First-principles data

Experimentally, unstrained C6H6 (Pbca) has a volume of 10.30 Å³/atom (150 K, diffraction). With rVV10, we obtain for benzene I (C6H6) ((010)-plane biaxial strain: +1.5%) an average volume per atom of 9.4 A^3/atom.